| formula | space group | case | experiment | method | remark | mean atomic volume [Å³ per atom] |
|---|---|---|---|---|---|---|
| ordered Zr0.5Ti0.5Ir3 | No. 225 | uniaxial [001] strain of +0.8% | - | r²SCAN | - | 15.0 |
| K2TlNbO4 | I-42m | - | - | SevenNet-l3i5 (machine-learned potential) | - | 21.1 |
| ordered ScHf0.5Ti0.5RuCo | No. 99 | - | - | r²SCAN | - | 15.6 |
| Rh5Al3 | No. 65 | -1% (010) biaxial strain | - | CHGNet 0.3.0 (machine-learned potential) | - | 13.8 |
| Mo3Pt2 | No. 194 | - | - | PBEsol | - | 17.7 |
| In5Ga3S8 | Pm | - | - | PBEsol | - | 21.7 |
| Fe5Co3 | I4/mmm | - | - | MACE-MPA-0 (machine-learned potential) | - | 11.7 |
| γ-CuBr | F-43m | - | volume 23.09 Å³/atom (diffraction) | LDA+U | - | 21.6 |
| C8H24Cl2AuN4O8 | No. 2 | - | - | r²SCAN+D3(BJ) | - | 9.0 |
| cubic CsPbBr3 | Pm-3m | - | volume 40.45 Å³/atom (diffraction) | LDA | - | 38.5 |
| chromium ditelluride | No. 58 | +0.5% (001) biaxial strain | - | PBEsol | not the ground state | 23.3 |
| C16H6Cl2N4 | P21/c | at 2 GPa | C16H6Cl2N4 (P21/c) at ambient pressure: volume 11.69 Å³/atom (296 K, diffraction) | HSE06+D3(BJ) | - | 10.1 |
| Y2CoNi4Si3 | No. 115 | uniaxial [100] strain of +2% | - | SOGGA | - | 14.4 |
| Hf2NbSnS8 | No. 10 | uniaxial [001] strain of -2% | - | HSE06+D3(BJ) | - | 20.3 |
| rutile vanadium(IV) oxide | - | - | volume 9.77 Å³/atom (diffraction) | PET-OMat-S (machine-learned potential) | doubtful: it relaxed to a cell whose proportions differ from the given one's by over 8% | 10.3 |
| Ba2Mg2PBiO | No. 8 | - | - | r²SCAN | - | 26.1 |
| tetrafluoromethane phase II | - | at 8 gigapascals | CF4 (C2/c) at ambient pressure: volume 13.28 Å³/atom (diffraction) | LDA | - | 8.8 |
| Mg7S2Se2Te3 | No. 160 | - | - | PET-OMat-S+D3(BJ) (machine-learned potential) | - | 27.6 |
| Ta2Co | No. 140 | +1% (110) biaxial strain | unstrained Ta2Co (I4/mcm): volume 15.49 Å³/atom (diffraction) | PET-MAD-S 1.6 (machine-learned potential) | - | 15.5 |
| MnCo3 | No. 194 | - | - | PET-OMat-S (machine-learned potential) | doubtful: it relaxed to a cell whose proportions differ from the given one's by over 8% | 10.3 |
| MgV5O12 | No. 5 | - | - | MACE-MPA-0 (machine-learned potential) | - | 14.3 |
| germanium tetrahydride | No. 217 | - | - | rev-vdW-DF2 | doubtful: two programs disagree under rev-vdW-DF2 | 15.1 |
| CO2-III | Cmce | at 4 GPa | CO2 (Pa-3) at ambient pressure: volume 14.82 Å³/atom (150 K, diffraction) | rVV10 | - | 11.5 |
| TiPdNi4 | F-43m | +2.4% uniaxial strain along [001] | - | vdW-DF2 | - | 13.4 |
| ordered Sc0.5Ga0.5N | No. 164 | - | - | PBEsol | - | 10.3 |
| C14H14N4O4 | No. 2 | +1.5% (100) biaxial strain | unstrained C14H14N4O4 (P-1): volume 9.93 Å³/atom (298 K, diffraction) | r²SCAN+D3(BJ) | - | 9.3 |
| AuCuO2 | R-3m | - | - | r²SCAN | - | 14.2 |
| fct CoPt | - | uniaxial [001] strain of +0.5% | unstrained CoPt (P4/mmm): volume 13.34 Å³/atom (diffraction) | EAM (force field) | - | 12.9 |
| Al3In3P2N3Sb | No. 25 | +0.5% (100) biaxial strain | - | r²SCAN | - | 18.4 |
| InB3PBi3 | Pmm2 | - | - | PBEsol | - | 20.7 |
| YFeIrSi2 | No. 119 | -2% (001) biaxial strain | - | MACE-MPA-0 (machine-learned potential) | - | 15.6 |
| K2TaAlO6 | No. 139 | - | - | r²SCAN | - | 11.9 |